Simulation summary

Crystal, Symmetry, Case, Theory, Remark, Result, experimental value
MoCaSr2O6, Fm-3m, at a pressure of 1.5 GPa, PBE0@PBE, -, calculated band gap 4.6 eV, "MoCaSr2O6 (P21/c) at ambient pressure: optical gap = 2.7 eV (at room temperature, from the onset of optical absorption)"
1T-SnSe2, P-3m1, "-1.5% biaxial strain in the (0001) plane, other dimensions held", PBE+D3(BJ), -, mean distance to the nearest neighbour 2.714 Å; shortest distance from Sn to its first shell of neighbours 2.714 Å; longest distance from Sn to its first shell of neighbours 2.714 Å, -
Ga4Se3Te3, -, isolated sheet, hybrid DFT (HSE06), -, calculated band gap 1.2 eV, -
C15 V2Zr, -, (001) plane strained biaxially by +2.4%, DFT (r2SCAN), without LO-TO splitting, highest zone-center phonon 222 cm-1, -
SnSi3, R3m, under uniaxial strain of -1.5% in the [0001] direction, PBEsol0, -, calculated band gap 1.3 eV, -
Be, Fm-3m, -, AM05, doubtful: it includes the strain energy of another functional's geometry, energy relative to the hcp structure 79.16 meV/atom, -
wurtzite CdS, P63mc, +1% biaxial strain in the (0001) plane, MACE-MPA-0 (machine-learned potential), -, "energy relative to the unstrained cell 1.417 meV/atom; mean in-plane stress, positive in tension 0.854 GPa", -
Mg2Sr, I4/mmm, -, optB88-vdW, doubtful: it includes the strain energy of another functional's geometry, energy relative to the P63/mmc structure 84.19 meV/atom, -
SnPdNi2, Fm-3m, -, DFT (PBEsol), -, volume 14 Å³/atom, -
Zn2MgO3, Cmc2_1, (010) plane strained biaxially by -2%, DFT (PBE), -, calculated band gap 1.4 eV, "Zn2MgO3 (alloy, P63mc): band gap = 3.99 eV (film, optical transmission)"
NbZrBa2O6, Fm-3m, -, DFT (PBEsol), -, volume 14 Å³/atom, -
InSc2, P6_3/mmc, -, DFT (PBE), -, formation energy -0.4 eV/atom, -
Cs2Te3, Cmc2_1, "[100], [010] shear strain component = +2.25%", DFT (r2SCAN), -, hole mass (harmonic mean over directions) 1.280 m_e; energy relative to the unstrained cell 0.543 meV/atom; shear stress 0.163 GPa, -
WGeSiO6, P2, -, DFT (PBE), -, formation energy -1.9 eV/atom, -
Ti4C3N, Pm-3m, "[001] axis strained by +3%, remaining dimensions unchanged", DFT (PBE), -, density of states within about 0.2 eV of the Fermi level 0.226 states/eV per atom, -
VS2, -, "isolated sheet, under an in-plane biaxial strain of +1%", DFT (PBE), -, magnetic moment 0.3 μB/atom, -